C4H18B2P2 (P21/c): theory against experiment

Volume. In the lab it is 9.72 Å³/atom (diffraction). Calculations give 9.13 Å³/atom with r2SCAN+rVV10.